Simulation summary

Crystal, Space group, Method, Average volume per atom [Å³/atom], lab value
K3(CO3)F, R-3c, PBE0, 16.5, volume = 16.27 Å³/atom (diffraction)
CaWO4, I41/amd, HSE06 hybrid DFT, 15.2, CaWO4 (I41/a): volume = 13.03 Å³/atom (diffraction)